Calculated properties

Crystal  Symmetry  System  experiment  Theory  Remark  Result
HfZrGe2O8  I-4  -  -  GGA-PBEsol  -  E_form -2.7 eV atom⁻¹
SnZnO2  P4mm  -  -  rVV10  doubtful  hole effective mass m_h* harmonically averaged over directions 1.276 m_e
rhombohedral ZrTiN2  R-3m  -  -  GGA-PBEsol  -  E_form -1.9 eV atom⁻¹
orthorhombic NbWO4  Cmmm  uniaxial strain ∥ [010]: -0.8%  -  GGA-PBEsol  -  V/N 11 Å^3/atom
tetragonal Ag3CrO3  P42/mnm  -  -  PBE+U  -  magnetization M 0.4 μ_B/atom
Ag  Fm-3m  -3% uniaxial strain along [110]  -  SCC-DFTB (tight binding)  -  DOS near E_F (about ±0.2 eV) 0.335 states/eV per atom; ⟨v_F⟩ 11.69 10⁵ m/s; total energy per atom referenced to zero strain 1.397 meV per atom; uniaxial stress (tension positive) -1.591 GPa
tetragonal Pb3STe2  I4/mmm  -  -  GGA-PBEsol  -  E_form -0.4 eV atom⁻¹
t-ZrO2  -  uniaxial strain ∥ [001]: -1.5%  -  rigid-ion Morse (force field)  doubtful: this method may have relaxed the cell to another structure than the given one  lowest zone-centre optic mode frequency (negative when imaginary) 446.3 cm-1
tetragonal Zr2SnTiO8  I-42m  -  -  r²SCAN  doubtful: the cell is unstable against strain in DFT  elastic constant C11 413.5 GPa; elastic constant C12 148.3 GPa; elastic constant C13 108.0 GPa; elastic constant C33 270.5 GPa; elastic constant C44 20.83 GPa
AuBr  -  two-dimensional (2D) nanosheet  -  r²SCAN  -  E_vac − E_CBM 3.1 eV
cubic TlPbI3  Pm-3m  -  TlPbI3 (Cmcm): optical gap 2.17 eV (at an unstated temperature, by optical absorption, on a single crystal)  PBEsol0  -  calculated lowest direct bandgap 2.494 eV
ilmenite-type MgGeO3  -  in the unit cell of MgCoO3  MgGeO3 (R-3): bulk modulus 180 GPa (single crystal, high-pressure single-crystal X-ray diffraction)  SevenNet-0 (machine-learned potential)  -  incompressibility 200 GPa